Computed values

Calculations on AgCu3O2 [R-3m, no. 166] with r2SCAN+D4 yield a computed Eg of 0.92 eV.
With HSE06@PBE, we obtain for cubic SrF2 [Fm-3m, no. 225] (-2% biaxial strain parallel to (110)) a computed Eg of 9.17 eV.
Calculations on rutile NiF2 [P42/mnm] (+2.4% biaxial strain in the (001) plane) with B3LYP yield a computed Eg of 5.53 eV. In experiments on unstrained NiF2 (P42/mnm), the band gap is 9.0 eV.
Calculations on Ti2MoPtSi4 [Pm, no. 6] (under biaxial strain of +3% in the (001) plane, other dimensions fixed) with WC yield a computed Eg of 0.00 eV.
Calculations on YLuAl2O6 [R3, no. 146] with HSE06@PBE yield a computed Eg of 6.11 eV.
With DFT-PBE, we obtain for HfTiGeSi3 [C2] (-2.4% biaxial strain in the (010) plane) a computed Eg of 0.00 eV.
Calculations on Cu2SSe [P3m1, no. 156] (at 20 gigapascals) with DFT-PBEsol yield a computed Eg of 0.00 eV.
With GW (G0W0 from PBE), we obtain for HfSiO4 [Cmmm] (at 6 GPa) a computed Eg of 3.80 eV. Experimentally, HfSiO4 (amorphous) at ambient pressure has a band gap of 6.0 eV.
With DFT-HSE06, we obtain for AsSbSeTe2 [R3m, no. 160] (remark: doubtful: the step to a band edge, which was taken from another method's bands, may not hold here) a computed Eg of 0.35 eV.
With HSE03, we obtain for Ba2LaNbO6 [C2/m, no. 12] (-1.6% biaxial strain parallel to (010)) a computed Eg of 4.34 eV.
Calculations on Fe3Ni [Fm-3m, no. 225] with DFT-PBEsol yield a computed Eg of 0.00 eV.
Calculations on Zn3TeO6 [R3, no. 146] (-2.4% biaxial strain parallel to (0001)) with HSE06@PBE yield a computed Eg of 3.18 eV.
With HSE06@PBE, we obtain for GeSi5N8 [R-3m, no. 166] (at 1.5 gigapascals) a computed Eg of 3.66 eV.
Calculations on GeSi9 [Cm, no. 8] (under uniaxial strain of -1% in the [010] direction) with DFT-PBEsol yield a computed Eg of 0.37 eV.
With GLLB-SC, we obtain for Sr2CaMoO6 [Fm-3m, no. 225] (at 8 gigapascals) a computed Eg of 4.22 eV. Measurements on Sr2CaMoO6 (P21/c) at ambient pressure find an optical gap of 2.7 eV (at room temperature, from the onset of optical absorption).
Calculations on CuInTe2 [I-42d, no. 122] with DFT (LDA) yield a computed Eg of 0.00 eV. Experimentally, it has a band gap of 0.95 eV (chalcopyrite, 298 K).
Calculations on CsPbClI2 [Pmmm] (at 4 GPa) with DFT-HSE06 yield a computed Eg of 2.63 eV.
With DFT-PBE, we obtain for HfTi3AlN3 [P-3m1, no. 164] (under uniaxial strain of +1% in the [0001] direction) a computed Eg of 0.00 eV.
With GW (G0W0 from PBEsol), we obtain for alpha-quartz GeO2 [P3221] a computed Eg of 5.97 eV. In the lab, it shows a band gap of 6.6 eV (hexagonal, quartz type).
Calculations on Mg5Cd2O7 [C2/m, no. 12] (-2% biaxial strain parallel to (001)) with DFT-HSE06 yield a computed Eg of 3.29 eV.
Calculations on Na5AuO2S [P4/mmm, no. 123] with DFT (LDA) yield a computed Eg of 1.83 eV.
With DFT (LDA), we obtain for ScTaPb2Ge2 [C2] a computed Eg of 0.00 eV.
With DFT-PBEsol, we obtain for Sc4AlN5 [R-3m] (remark: doubtful: the gap is so narrow that the bands may be crossed or inverted) a computed Eg of 0.03 eV.
Calculations on B20 MnGe (constrained to the RuGe lattice) with DFT-r2SCAN yield a computed Eg of 0.00 eV. In the lab, unstrained MnGe (P213) shows a band gap of 0 eV (a metal, no gap).